DFT results

1. CuSnO2 (space group P4/nmm): vdW-DF-cx density of states within about 0.2 eV of the Fermi level 0.393 states/eV per atom
2. ordered PbSe0.5Te0.5 (space group R-3m), +0.5% biaxial strain in the (0001) plane: PET-OMat-S (machine-learned potential) lowest optical phonon at the zone centre (negative if imaginary) 13.44 cm⁻¹
3. rutile iron(II) fluoride, +2% biaxial strain in the (001) plane: r2SCAN meta-GGA net magnetic moment 0.0 μB/atom; vs lab value: FeF2 (amorphous): saturation moment per atom 1.3 μB (film, approximate; saturated at high field, below 21 K, magnetization)
4. cubic scandium nitride: DFT (PBEsol) (remark: without LO-TO splitting) highest zone-center phonon frequency 305 cm-1; vs lab value: ScN (Fm-3m): highest zone-centre phonon 340.7 cm⁻¹ (film, spectroscopic ellipsometry)
5. NbTiS4 (space group P-6m2): PET-MAD-S 1.6 (machine-learned potential) (remark: doubtful: it includes the strain energy of another functional's geometry) formation energy -1.3 eV/atom
6. TiNi (nitinol) (space group P4/nmm), at 7.5 GPa: DFT (PBEsol) volume 13 Å³/atom; vs lab value: TiNi (P21/m) at ambient pressure: volume 13.64 Å³/atom (diffraction)
7. Sn2Ge3Si7 (space group Cm): r2SCAN meta-GGA lattice constant a 20.96 Å, lattice constant b 3.959 Å, lattice constant c 6.595 Å, density 3.956 g/cm³, mean distance to the nearest neighbour 2.420 Å, β of the conventional cell 90.13 °
8. ordered In0.75Al0.25P0.5As0.5 (space group Pmm2): PBEsol+D3(BJ) (remark: doubtful: it includes the strain energy of another functional's geometry) formation energy -0.2 eV/atom